First-principles data

Q: What does LAK give for V_W⁰ (site 2 of 3) in ordered W0.75Mo0.25O3 [P4mm] (32-atom supercell, referenced to the pure elements) (remark: doubtful: it includes the strain energy of another functional's geometry)?
A: The E_form is 18.91 eV.

Task: estimate the PBE result for ReAg2Cl6 [R-3].
Answer: maximum spin magnetic moment on a single atom 2.137 μ_B

Q: What does r²SCAN give for B_i⁰ in C15 ZrZn2 [Fd-3m] (24 atoms/cell)?
A: The mean density of states in a window of roughly ±0.4 eV centred on EF is 0.724 states/eV per atom.

Q: What does LDA give for a Co1 In2 Ni1(110) slab [P4/mmm] (d_slab = 4.3 Å)?
A: The mean density of states in a window of roughly ±0.2 eV centred on EF is 1.220 states/eV per atom, the spin polarization near EF is -34.58 % and the maximum spin magnetic moment on a single atom is 0.804 μ_B.

Q: What does PET-MAD-S 1.6 (machine-learned potential) give for F_N (next to 6 Ti) in C1 Hf1 N3 Ti3 [P4/mmm] (substituted fraction x = 1/12)?
A: The ΔE_sub is -1.10 eV.

Q: What does PBEsol give for a Hg1 Mn1 Te2(11-20) slab [R3m] (d_slab = 4.5 Å) (remark: not the ground state)?
A: The E_vac − E_VBM is 4.50 eV.

Task: estimate the MACE-MPA-0+D3(BJ) (machine-learned potential) result for Ba2Sr2HfZr3O12 [P4mm] (remark: doubtful: the cell and its end members may not have kept one structure).
Answer: E_mix (ref. BaSrHf2O6 and BaSrZr2O6, both P4/mmm) 0.763 meV/atom

Q: What does SevenNet-l3i5 (machine-learned potential) give for Sb_Se⁰ in a sheet of Sb2 Se2 Te1 (35-atom supercell, referenced to the pure elements)?
A: The E_form is 0.64 eV.

Task: estimate the r²SCAN result for Al3 N1 P2 [Pm].
Answer: density 2.639 g/cc, average nearest-neighbor distance 2.091 angstrom, lattice parameter a 6.239 angstrom, b-axis lattice constant 3.600 angstrom, c 8.794 angstrom and cell angle beta (conventional cell) 91.18 °

Task: estimate the SevenNet-0 (machine-learned potential) result for a rock-salt nickel oxide(110) slab (d_slab = 7.3 Å).
Answer: surface energy per unit area 2.03 J m⁻²

Q: What does PBE+D3(BJ) give for a sheet of 1T-HfS2 [P-3m1] (3 layers)?
A: The electron effective mass is 0.44 m_0.

Task: estimate the r²SCAN result for Cu_i⁰ in Al5 As1 N2 P2 [R3m] (30 atoms/cell).
Answer: mean density of states in a window of roughly ±0.4 eV centred on EF 0.121 states/eV per atom

Task: estimate the PW91 result for the (001) surface of ZrPtSi [Pnma] (15.2 Å film) (remark: doubtful: it includes the strain energy of another functional's geometry).
Answer: surface energy per unit area 2.41 J m⁻²

Q: What does SevenNet-0 (machine-learned potential) give for the (10-10) surface of wurtzite ZnS [P63mc] (16.2 Å film)?
A: The surface energy per unit area is 0.44 J m⁻².

Task: estimate the PBEsol result for a vanadium-on-Ti substitution (site 2 of 2) in ordered Ba0.5Sr0.5TiO3 [Pm] (dopant: V, 25%).
Answer: lattice parameter a 3.922 angstrom, b-axis lattice constant 3.926 angstrom, c 7.843 angstrom, mean distance between the dopant and its 6 nearest neighbours 1.929 angstrom and ΔV/V (per-atom volumes) -1.969 %

Q: What does HSE06@PBE give for an ordered Zr0.5Hf0.5O2(010) slab [P21/m] (d_slab = 6.9 Å)?
A: The calculated lowest direct band-gap energy E_dir is 6.306 eV.

Q: What does PET-OMat-S (machine-learned potential) give for Cd3CoSe2S2 [Amm2]?
A: The mean atomic volume is 25.8 Å³ per atom.

Task: estimate the PBE result for the (001) surface of AuCuFe2Bi2 [P-4m2] (22.7 Å film).
Answer: calculated energy band gap 0.00 eV

Task: estimate the LDA result for YAlO3 [Pnma] (remark: doubtful: it includes the strain energy of another functional's geometry).
Answer: ΔEf -3.84 eV per atom
When it is measured, the formation enthalpy is -1813.4 kJ/mol (perovskite, 298 K).

Q: What does RPBE give for CsCl-type YRh?
A: The mean density of states in a window of roughly ±0.4 eV centred on EF is 0.452 states/eV per atom.

Task: estimate the PBEsol result for indium [Cmce].
Answer: mean atomic volume 27.8 Å³ per atom
Measurements on In (I4/mmm) find a volume of 26.14 Å³/atom (diffraction).

Q: What does PBEsol give for ordered Sc0.5In0.5N [Pmm2]?
A: The ΔEf is -0.93 eV per atom.

Q: What does PW91 give for a silicon-II(001) slab (d_slab = 10.6 Å) (remark: doubtful: it includes the strain energy of another functional's geometry)?
A: The surface energy per unit area is 0.74 J m⁻².
Experimentally, Si (Fd-3m) has a surface energy of 1.23 J/m² ({111} implied).

Task: estimate the revPBE result for rutile CrO2 [P42/mnm].
Answer: mean density of states in a window of roughly ±0.4 eV centred on EF 0.285 states/eV per atom and maximum spin magnetic moment on a single atom 2.037 μ_B

Task: estimate the LDA result for ordered Na2AgSb0.5As0.5 [Amm2].
Answer: mean atomic volume 22.5 Å³ per atom

Task: estimate the SevenNet-0 (machine-learned potential) result for W2GeSi3 [Cmmm].
Answer: mean atomic volume 14.1 Å³ per atom

Q: What does PBE+D3(BJ) give for antimony selenide [Pnma]?
A: The mean atomic volume is 26.4 Å³ per atom.
In the lab, Sb2Se3 (Pnma) shows a volume of 26.92 Å³/atom (diffraction).

Q: What does PBE give for an I1 Li1 O1 Pb1(010) slab [C2/m] (d_slab = 6.1 Å)?
A: The CBM depth below vacuum is 2.81 eV.

Q: What does LDA give for a free-standing 2D crystal of Mo1 Se1 Te1 [C2/m] (1 layer thick)?
A: The calculated energy band gap is 1.38 eV.

Task: estimate the PBEsol result for Li_Sn⁰ (next to 13 Li and 1 Sn) in Li7 Sn2 [Cmmm] (36-site supercell, μ_Sn at the Sn-rich limit).
Answer: E_form 2.09 eV

Task: estimate the PET-MAD-S 1.6 (machine-learned potential) result for a neutral Ti vacancy (site 1 of 2) in Ti3CN2 [C2/m] (30-atom cell, from the pure elements).
Answer: E_form 5.25 eV

Q: What does PBEsol give for the (10-10) surface of Mn2P [P-62m] (20.8 Å film)?
A: The work function φ is 4.42 eV.